Computed values

r2SCAN0 run on BaMg2P2 [P-3m1] finished: calculated energy gap = 2.63 eV
DFT-r2SCAN run on V4SiC2 [Cmcm] finished: calculated energy gap = 0.00 eV
DFT-HSE06 run on alpha-LiMgP finished: calculated energy gap = 2.50 eV [experiment: optical gap 2.43 eV (taken as a direct gap, at an unstated temperature)]
DFT-HSE06 run on 1T-zirconium(IV) selenide finished: calculated energy gap = 0.96 eV [experiment: band gap 1.1 eV (1T)]
DFT-PBEsol run on Y2MnAl3 [R-3m] finished: calculated energy gap = 0.00 eV
DFT-HSE06 run on loellingite iron diarsenide finished: calculated energy gap = 1.31 eV [experiment: band gap 0.2 eV (marcasite/loellingite type, 300 to 550 K, thermal gap, from slope Eg/2kT, resistivity vs temperature)]
DFT-HSE06 run on Bi5 O9 Sc1 [Cm] finished: calculated energy gap = 2.31 eV
DFT-HSE06 run on Ga6 O14 Sr5 [P21/c] finished: calculated energy gap = 4.76 eV
DFT-r2SCAN run on L12 triiron aluminide finished: calculated energy gap = 0.00 eV [experiment: Fe3Al (Fm-3m): band gap 0 eV (metallic, no gap)]
r2SCAN+rVV10 run on Bi3Te4 [R-3m] finished: calculated energy gap = 0.00 eV
DFT-HSE06 run on Cd6MnO8 [Fm-3m] finished: calculated energy gap = 1.70 eV
DFT-HSE06 run on Ba1 C1 I1 N1 O1 [Pnma] finished: calculated energy gap = 5.66 eV
r2SCAN+U run on SrCrF4 [I4/mcm] finished: calculated energy gap = 3.21 eV
DFT-HSE06 run on Al1 Ge1 S1 [R-3m] finished: calculated energy gap = 0.95 eV
HSE06 with spin-orbit coupling run on Al2 Ca5 Sb6 [Pbam] finished: calculated energy gap = 0.55 eV [experiment: band gap 0.5 eV]
DFT-HSE06 run on Ag1 In2 Sb1 Te2 [I-4m2] finished: calculated energy gap = 0.50 eV